When CdSiCl6 (space group R-3) is calculated with SevenNet-0+D3(BJ) (machine-learned potential), the volume is 22.4 Å³/atom.
When Ir2Te (space group P63/mmc) is calculated with MS0, the formation energy is 0.34 eV/atom.
When Hg2SeTe (space group I212121) is calculated with HSE06 (remark: doubtful: it includes the strain energy of another functional's geometry), the energy relative to the P-4m2 order with 33% unlike pairs is -1.970 meV/atom.
We ran LDA on ordered Mo<sub>0.75</sub>W<sub>0.25</sub>O<sub>3</sub> (space group No. 8) (biaxially strained by +3% in the (001) plane) and found that its computed band gap is 1.97 eV.
We ran r2SCAN on CuGe<sub>2</sub> (space group No. 12) and found that its formation energy is 0.28 eV/atom.
We ran PBEsol on Nb<sub>4</sub>P<sub>5</sub> (space group No. 87) (biaxially strained by +1% in the (001) plane) and found that its volume is 16.8 Å³/atom.
Experimentally, Cu2MnSnS4 (I-42m) has an ordered moment of 4.28 μB (for Mn, at 2 K, by neutron diffraction, on a single crystal). We ran PBEsol on stannite Cu2MnSnS4 (space group I-42m) (-0.5% uniaxial strain along [001]) and found that its density of states within about 0.2 eV of the Fermi level is 0.157 states/eV per atom, its spin polarisation near the Fermi level is 26.52 %, its largest spin moment on one atom is 3.985 μB, its energy relative to the unstrained cell is 0.081 meV/atom and its uniaxial stress, positive in tension is -0.221 GPa.
We ran PBEsol on LaRhTl<sub>4</sub>Si<sub>2</sub> (space group No. 123) and found that its volume is 23.2 Å³/atom.
When ordered CdSiP<sub>0.5</sub>As<sub>1.5</sub> (space group No. 1) (P1 chemical order, 58% hetero-pairs) is calculated with PBEsol, the computed band gap is 0.00 eV.
We ran HSE06 on NbFe<sub>6</sub>Ge<sub>4</sub>Si<sub>2</sub> (space group No. 191) (remark: doubtful: this method may have relaxed the cell to another structure than the given one) and found that its formation energy is -0.08 eV/atom.
When HfMoNb (space group P3m1) is calculated with PET-OMAD-S (machine-learned potential) (remark: without LO-TO splitting), the highest zone-center phonon is 190 cm-1.
When Sc<sub>4</sub>AgZn<sub>2</sub>Al (space group No. 12) (chemically ordered, C2/m) is calculated with PBEsol, the formation energy is -0.38 eV/atom.
Experimentally, Ta2O5 (Amm2) has a band gap of 4.0 eV (powder, diffuse reflectance). When tantalum pentoxide (space group No. 2) is calculated with M06, the computed smallest direct gap is 6.100 eV.
Experiment gives unstrained MgCu2SiS4 (Pmn21) a volume of 18.83 Å³/atom (293 K, diffraction). We ran HSE06 on MgCu2SiS4 (space group Pmn21) (+1.5% biaxial strain in the (100) plane) and found that its volume is 19.2 Å³/atom.
We ran PBEsol on In<sub>3</sub>Al<sub>3</sub>P<sub>2</sub>As<sub>4</sub> (space group No. 156) (biaxially strained by -0.75% in the (0001) plane) and found that its computed smallest direct gap is 0.522 eV.
When Sr<sub>4</sub>Si<sub>3</sub>O<sub>10</sub> (space group No. 139) is calculated with PBEsol, the volume is 10.7 Å³/atom.